Computed values

| formula | space group | case | method | remark | result | experiment |
|---|---|---|---|---|---|---|
| Pb4MnS2Te3 | C2/m | +3% biaxial strain in the (001) plane | PBEsol | - | length of lattice vector a 13.89 Å; cell parameter along the b axis 6.326 Å; lattice constant c 9.585 Å; ρ 7.472 g/cc; average nearest-neighbor distance 2.795 Å; shortest bond length from Mn to its first coordination sphere 2.554 Å | - |
| TaPtS4 | P2/m | at 2 GPa | r²SCAN+D3(BJ) | - | longest Ta–X distance (X = first-shell neighbor) 2.469 Å; ΔV/V0 -4.647 % | - |
| InGaSe2 | R3m | -2.4% biaxial strain in the (0001) plane, other dimensions held | PBE+D3(BJ) | - | E_strain 10.25 meV atom⁻¹; mean in-plane stress (negative in compression) -2.616 GPa | - |
| NdGa3 | Pm-3m | -1.6% biaxial strain in the (001) plane | PET-OMat-S (machine-learned potential) | - | E_strain 2.013 meV atom⁻¹; mean in-plane stress (negative in compression) -0.946 GPa | - |
| double perovskite Cs2AgInF6 | - | +3% uniaxial strain along [001], other dimensions held | GLLB-SC | doubtful | reciprocal of the direction-averaged inverse hole effective mass 1.611 m₀ | - |
| YScLa2O6 | P-3m1 | - | PBEsol | - | electron band mass 0.50 m₀ | - |
| bcc Ni | - | - | PBE | - | ρ 8.877 g/cc; average nearest-neighbor distance 2.425 Å; length of lattice vector a 2.800 Å; average Ni-site bond length (8 nearest neighbors) 2.425 Å | Ni (Fm-3m): density 8.9 g/cm³ (fibre); Ni (bcc, Im-3m): a = 2.82 Å (film, for GaAs(001), epitaxial on GaAs(001), grown at 170 K) |
| YScAl2N4 | Pmm2 | -1% biaxial strain in the (001) plane | LDA | - | calculated band gap Eg 0.68 eV | - |
| Sc2Ge2Te5 | P-3m1 | - | HSE06 | - | calculated band gap Eg 1.02 eV | - |
| ordered AlTe0.5Se0.25S0.25 | Pm | +0.5% biaxial strain in the (100) plane | PBE | - | longest Al–X distance (X = first-shell neighbor) 2.685 Å; (100) out-of-plane strain -0.593 % | - |
| rock salt LiCl | - | +0.8% uniaxial strain along [001] | PBEsol | - | average volume per atom 16.3 Å³ per atom | unstrained LiCl (Fm-3m): volume 17.00 Å³/atom (diffraction) |
| Ag3Ga3Sn2 | Pmm2 | - | PET-OMAD-S (machine-learned potential) | - | GH 8.06 GPa; Young's modulus (Voigt–Reuss–Hill average) 23.24 GPa | - |